Computed values

* W3NbTa2 (space group Cmmm, orthorhombic): DFT-r2SCAN theoretical bandgap energy 0.00 eV
* SiGe (space group Pmma, orthorhombic), (100)-plane biaxial strain: -1.2%: GFN1-xTB (tight binding) (remark: without LO-TO splitting) highest phonon wavenumber at q = 0 (without LO–TO splitting) 440 1/cm [expt.: Si0.5Ge0.5 (diamond-type random alloy, Fd-3m): highest zone-centre phonon = 490 cm⁻¹ (film, 300 K, Raman scattering)]
* W6TaTi (space group Pmmm, orthorhombic), +1.6% equibiaxial strain in (001), other strain components zero: PET-MAD-S 1.6 (machine-learned potential) total energy per atom referenced to zero strain 12.20 meV per atom, mean in-plane stress (negative in compression) 7.316 GPa
* W2S3Se, atomically thin sheet: DFT (LDA) (remark: doubtful) valence band maximum below the vacuum level 5.70 eV
* VAlBa2O6 (space group Pmm2, orthorhombic), cell parameters taken from Ba2FeVO6: DFT-HSE06 theoretical bandgap energy 1.59 eV
* BaSrZr2O6 (space group Amm2), +1.12% shear strain between [100] and [010]: HSE06@PBE theoretical bandgap energy 5.11 eV
* Co3NiGeSi3 (space group Pm): DFT-r2SCAN density of states within about 0.2 eV of the Fermi energy 0.364 states/eV per atom
* BiMg2Cl (space group R3m, rhombohedral): MACE-MPA-0 (machine-learned potential) V/N 28.0 Å³ per atom
* Al3In2BN6 (space group P3m1, trigonal): DFT-PBE theoretical smallest valence-to-conduction band gap at the same k-point 0.245 eV
* TiN2S6 (space group Fdd2, orthorhombic): DFT-PBE ΔHf 0.06 eV/atom
* Bi2O3 (space group R-3c, rhombohedral): HSE03 theoretical smallest valence-to-conduction band gap at the same k-point 3.490 eV [expt.: Bi2O3 (β, tetragonal, P-421c): band gap = 2.58 eV]
* Al4PAs3 (space group Amm2, orthorhombic): DFT-PBE V/N 22.9 Å³ per atom